Calculated properties

formula; space group; expt.; method; result
Fe2VO5F; Cc, No. 9; -; r2SCAN+U; formation energy per atom -2.03 eV atom⁻¹
LaYO3; R3c, No. 161; -; HSE06; calculated min. direct gap 5.95 eV
RbTe; Pbam, No. 55; -; r²SCAN; volume per atom 40.3 A^3/atom
AgBi2O2Br3; I4/mmm; -; r2SCANh; "calculated min. direct gap 2.58 eV; ρ 7.27 g/cm3"
matlockite-type PbBrF; -; -; AFQMC on cohesion (with the RPA's size correction); "AFQMC atomization energy per atom 3.70 eV atom⁻¹; correlation share of E_coh 42 %"
calcite-type NaNO3; -; volume 12.28 Å³/atom (diffraction); r²SCAN; volume per atom 12.2 A^3/atom
NaBiF6; R-3; -; HSE06; calculated energy gap 5.37 eV
TlCuMnS2; Cc; -; r²SCAN; "max. atomic moment 4.00 μB; saturation magnetisation μ_0M_s 0.00 T; energy advantage of parallel spin alignment over the best alternative arrangement -160 meV per magnetic atom"